compound; space group; case; measured; method; remark; result
MnFe8Pt3; Pmmm; -; -; r2SCAN; "not the ground state; doubtful: it relaxed to a cell whose proportions differ from the given one's by over 8%"; cell volume per atom 13 A^3/atom
Mg2Zn3S2Te3; R3m; -2% uniaxial deformation along [1-100]; -; HSE06; -; "calculated lowest direct band-gap energy E_dir 1.529 eV; E_strained − E_unstrained 2.145 meV per atom; uniaxial stress σ (positive in tension) -1.209 GPa"
TlVF8; Amm2; -; -; HSE06; -; cell volume per atom 14 A^3/atom
YTaNi2Sn2; R3m; -; -; PBEsol; -; direction-averaged hole mass mh (harmonic mean) 0.692 m0
Ge4SiC; P3m1; 15 GPa; -; HSE06; -; mean density of states in a window of roughly ±0.2 eV centred on EF 0.103 states/eV per atom
Ti2CoPtSi2; R3m; keeping the Ti2CoNiSi2 lattice; -; PBEsol+SOC; -; mean density of states in a window of roughly ±0.2 eV centred on EF 0.569 states/eV per atom
Fe2Rh4InGa; P4/mmm; -; -; PBEsol; -; cell volume per atom 14 A^3/atom
In3AlN3Sb; Pm; on the lattice of Ga3AlN3Sb; -; optB88-vdW; -; mean density of states in a window of roughly ±0.2 eV centred on EF 0.224 states/eV per atom
Ba2MgMoO6; Fm-3m; -; -; LAK; -; CBM effective mass 1.16 m0
UAuSb2; P4/nmm; +2% biaxial strain in the (001) plane; unstrained UAuSb2 (P4/nmm): saturation moment per atom 0.2 μB (1.9 K, spontaneous magnetization); HSEsol; -; net spin moment 0.0 μB/atom
RhCo3; P-6m2; +0.5% uniaxial deformation along [0001]; -; LDA; -; net spin moment 1.3 μB/atom
Zr2NiS4; Cm; -4.5% uniaxial deformation along [010]; -; PBEsol; -; "E_strained − E_unstrained 19.09 meV per atom; uniaxial stress σ (positive in tension) -7.314 GPa"